DFT results

Calculations on NbV2Si6 [C222] with PBEsol yield an average DOS within approximately ±0.2 eV of the Fermi level of 0.485 states/eV per atom.

With r2SCAN, we obtain for the SnGe2 (10-11) surface [P-3m1] (7.0 Å layer with hydrogen surface passivation) an average DOS within approximately ±0.2 eV of the Fermi level of 0.037 states/eV per atom.

With PBE, we obtain for the VWN2 (11-20) surface [P-6m2] (t_film = 5.7 Å) an average DOS within approximately ±0.2 eV of the Fermi level of 0.682 states/eV per atom.

Calculations on the (001) surface plane of silver (Ag) (t_film = 4.1 Å) with PBE yield an average DOS within approximately ±0.2 eV of the Fermi level of 0.344 states/eV per atom.

Calculations on the Ti3Co2NiSi3 (110) surface [Amm2] (t_film = 7.0 Å) with r2SCAN yield an average DOS within approximately ±0.2 eV of the Fermi level of 0.784 states/eV per atom.

With PBE, we obtain for the (001) surface of C54 TiSi2 [Fddd] (10.6 Å film) an average DOS within approximately ±0.2 eV of the Fermi level of 0.567 states/eV per atom.

With PBE, we obtain for the (110) surface of Pd2GeSi [P4/mmm] (8.6 Å film) (remark: doubtful) an average DOS within approximately ±0.2 eV of the Fermi level of 0.397 states/eV per atom.

As measured, FePd (P4/mmm) has an ordered moment of 3.01 μB (powder, for Fe, neutron diffraction at room temperature). Calculations on iron palladium (FePd) [R-3m] with PBEsol yield an average DOS within approximately ±0.2 eV of the Fermi level of 0.851 states/eV per atom, an avg. Fermi velocity v_F of 3.890 10⁵ m/s, a spin polarization ratio near the Fermi energy of -67.33 % and a maximum local spin moment of 2.928 μ_B.

With PBEsol, we obtain for the CrFeTe2 (10-10) surface [P-3m1] (t_film = 10.4 Å) (remark: doubtful) an average DOS within approximately ±0.2 eV of the Fermi level of 0.732 states/eV per atom and a spin polarization ratio near the Fermi energy of 26.89 %.

With LDA, we obtain for the HfTi3 (0001) surface [P63/mmc] (t_film = 9.3 Å) an average DOS within approximately ±0.2 eV of the Fermi level of 1.613 states/eV per atom.

With LDA, we obtain for NiCuAl2 [P4/mmm] an average DOS within approximately ±0.2 eV of the Fermi level of 0.225 states/eV per atom and an avg. Fermi velocity v_F of 9.356 10⁵ m/s.

With vdW-DF-cx, we obtain for a (111) film of PdAu3 (about 9 Å thick, with Fe for the outermost Au) (remark: doubtful) an average DOS within approximately ±0.2 eV of the Fermi level of 0.726 states/eV per atom.

With LDA, we obtain for the Pt3Se4Te2 (010) surface [C2/m] (t_film = 5.8 Å) an average DOS within approximately ±0.2 eV of the Fermi level of 0.612 states/eV per atom.

Calculations on the BaAu2 (11-20) surface [P6/mmm] (t_film = 4.8 Å) with PBEsol (remark: doubtful) yield an average DOS within approximately ±0.2 eV of the Fermi level of 0.308 states/eV per atom.

Calculations on the FeB-type zirconium monosilicide (100) surface (t_film = 3.5 Å) with PBEsol yield an average DOS within approximately ±0.2 eV of the Fermi level of 0.805 states/eV per atom.

With rev-vdW-DF2, we obtain for the MgCuAs (001) surface [P4/nmm] (t_film = 6.2 Å) (remark: doubtful) an average DOS within approximately ±0.2 eV of the Fermi level of 0.065 states/eV per atom.